Computed values

## half-Heusler MnAuSb
r2SCAN results
density: 9.40 g/cm³
energy above competing phases: 31 meV/atom
cohesive energy: 3.26 eV/atom
states at Fermi level: 0.06 per eV per atom

## tetragonal Ca2ThMn4Ge4 [I4/mmm, #139]
r2SCAN results
volume: 20.1 Å³/atom

## tetragonal HfCuGeO [P4/nmm, #129], no spin
HSE06 results
computed band gap: 0.00 eV

## cubic titanium dioxide [Fd-3m, #227], no spin
r²SCAN+U results
volume: 12.3 Å³/atom
measured: TiO2 (P42/mnm): volume = 10.39 Å³/atom (diffraction)